Simulation summary

| Compound | Space group | System | Theory | Remark | Result | lab value |
|---|---|---|---|---|---|---|
| Ti$_{2}$Cu$_{3}$Ag$_{3}$ | Pmm2 | - | OFR2 | - | electronic DOS in a window of about ±0.2 eV centered on the Fermi energy 0.702 states/eV per atom | - |
| Pt2Cu2Zn | R-3m | - | r2SCAN | - | electronic DOS in a window of about ±0.2 eV centered on the Fermi energy 0.409 states/eV per atom; Hill-averaged shear modulus G$_{H}$ 65.91 GPa; E$_{VRH}$ 177.3 GPa; elastic constant C$_{11}$ 334.4 GPa; elastic constant C$_{12}$ 143.0 GPa; elastic constant C$_{13}$ 122.0 GPa | - |
| UCu$_{2}$P$_{2}$ | P$\bar{3}$m1 | +0.75% biaxial strain in the (10-10) plane | HSE06 | - | electronic DOS in a window of about ±0.2 eV centered on the Fermi energy 0.025 states/eV per atom; spin polarization near the Fermi level 99.19 %; largest local magnetic moment (spin contribution) 1.848 μ_B | unstrained UCu2P2 (P-3m1): ordered moment = 2 μB (for U) |
| SrZn$_{6}$ | P4/mmm | - | AM05 | - | electronic DOS in a window of about ±0.2 eV centered on the Fermi energy 0.503 states/eV per atom | - |
| MnNi$_{3}$S$_{4}$ | P$\bar{4}$3m | - | r2SCAN | - | theoretical energy band gap 0.0 eV | - |
| CsRbNiCl$_{5}$ | Imm2 | - | HSE06 | - | lattice parameter a 7.189 Å; lattice parameter b 7.389 Å; c-axis length 9.869 Å; theoretical density 2.878 g cm⁻³; mean distance to the closest neighbouring atom 2.561 Å | - |
| Sr$_{3}$IrO$_{6}$ | Fm$\bar{3}$m | - | MACE-MPA-0 (machine-learned potential) | - | volume 16 Å3/atom | - |
| Pb$_{2}$CdSnTe$_{4}$ | Cccm | - | PET-OMat-S (machine-learned potential) | - | E$_{f}$ -0.3 eV/atom | - |
| Sr₂HfBiO₆ | R3, No. 146 | - | SevenNet-l3i5 (machine-learned potential) | - | bulk modulus B 123 GPa | - |
| InGa3PAs3 | Pmm2 | - | PBEsol | - | volume 23 Å3/atom | - |
| NaLiV$_{2}$S$_{4}$ | P$\bar{3}$m1 | - | HSE06 | - | theoretical minimum direct band gap 1.005 eV; direction-averaged hole mass m$_{h}$ (harmonic mean) 1.007 m0; Hill-averaged shear modulus G$_{H}$ 60.89 GPa; E$_{VRH}$ 148.0 GPa; elastic constant C$_{11}$ 190.2 GPa; elastic constant C$_{12}$ 51.90 GPa | - |
| Ir2Te | P63/mmc | - | HSE06 | - | theoretical energy band gap 0.0 eV | - |
| Pd$_{8}$Ni$_{3}$Pt | P1 | +0.8% uniaxial strain along [100] | PBEsol | - | net magnetization 0.5 μB per atom | - |
| Al$_{5}$BN$_{5}$P | Cm | on the lattice of Ga5BN5P | PBEsol | - | theoretical energy band gap 0.4 eV | - |
| Pd3In | Pm-3m | +0.8% uniaxial strain along [111] | r2SCAN | - | theoretical energy band gap 0.0 eV | - |
| Pt$_{3}$Ni$_{2}$CuAl$_{6}$ | Cmmm | -0.75% biaxial strain in the (001) plane | PET-OMat-S (machine-learned potential) | - | strain-induced change in total energy 0.282 meV atom⁻¹; direction-averaged in-plane stress σ$_{ip}$ (positive for tension) -0.438 GPa | - |
| cubic Laves phase EuRh$_{2}$ | - | -3.6% biaxial strain in the (001) plane | PBEsol | - | electronic DOS in a window of about ±0.2 eV centered on the Fermi energy 2.578 states/eV per atom; spin polarization near the Fermi level 76.06 %; largest local magnetic moment (spin contribution) 6.605 μ_B; strain-induced change in total energy 29.85 meV atom⁻¹; direction-averaged in-plane stress σ$_{ip}$ (positive for tension) -7.943 GPa | - |
| AgAuSnO$_{2}$ | C2/c | - | r2SCAN | - | lattice parameter a 8.260 Å; lattice parameter b 9.131 Å; c-axis length 5.871 Å; theoretical density 8.937 g cm⁻³; mean distance to the closest neighbouring atom 2.097 Å; conventional unit-cell parameter β 130.1 deg | - |
| orthorhombic CaZrO$_{3}$ | - | +2.4% biaxial strain in the (010) plane | r2SCAN | - | volume 13 Å3/atom | unstrained CaZrO3 (Pnma): volume = 12.87 Å³/atom (diffraction) |
| Ba$_{2}$TlNbO$_{6}$ | R$\bar{3}$ | - | PBEsol | - | electron effective mass m* 0.37 m0 | - |
| Cd4S2SeTe | P3m1 | -2% uniaxial strain along [0001] | MACE-MPA-0 (machine-learned potential) | without LO-TO splitting | ω$_{max}$(Γ) 265 cm⁻¹ | - |
| Li$_{2}$SiF$_{6}$ | P321 | on the lattice of Li2GeF6 | r2SCAN | doubtful: two programs disagree under PBEsol | direction-averaged hole mass m$_{h}$ (harmonic mean) 5.237 m0 | - |
| SrLaRu2Si2 | P4mm | - | PBEsol | without LO-TO splitting | ω$_{max}$(Γ) 364 cm⁻¹ | - |
| FeCo$_{3}$Cd$_{4}$ | P4/mmm | - | SevenNet-l3i5 (machine-learned potential) | doubtful: it relaxed to a cell whose proportions differ from the given one's by over 8%; without LO-TO splitting | ω$_{max}$(Γ) 214 cm⁻¹ | - |
| high-temperature La$_{2}$WO$_{6}$ | - | -2.25% biaxial strain in the (001) plane, other dimensions held | optB88-vdW | - | electron effective mass m* 1.78 m0 | - |
| Ca$_{2}$BiSbO$_{6}$ | C2/m | - | SevenNet-l3i5 (machine-learned potential) | - | volume 14 Å3/atom | - |
| Ti$_{4}$O$_{5}$ | I4/m | +3% uniaxial strain along [001] | HSE12s | - | electronic DOS in a window of about ±0.2 eV centered on the Fermi energy 0.175 states/eV per atom; strain-induced change in total energy 12.11 meV atom⁻¹; σ (uniaxial, tension positive) 12.90 GPa | - |
| Nb$_{5}$Mo$_{4}$Fe | P4/mmm | - | PBEsol | - | lattice parameter a 3.173 Å; c-axis length 15.74 Å; theoretical density 9.470 g cm⁻³; mean distance to the closest neighbouring atom 2.733 Å | - |
| hexagonal Ni$_{3}$N | - | -1% uniaxial strain along [11-20] | r2SCAN | - | volume 10 Å3/atom | - |
| Sc2O3 | Pbca | +1.2% biaxial strain in the (100) plane | PBEsol | - | theoretical minimum direct band gap 3.953 eV | unstrained Sc2O3 (Ia-3): band gap = 6.3 eV |
| Ni$_{3}$Au$_{2}$Zn$_{3}$ | P$\bar{4}$m2 | -1.5% uniaxial strain along [001] | LDA+SOC | - | electronic DOS in a window of about ±0.2 eV centered on the Fermi energy 0.413 states/eV per atom | - |
| Sr2YScAg4Zn4 | C2/m | - | r2SCAN | - | volume 23 Å3/atom | - |